Benchmark for BaZr2F10 (C2/c)

Volume: calculated: r2SCAN 15.37 Å³/atom | measured: 14.96 Å³/atom (diffraction)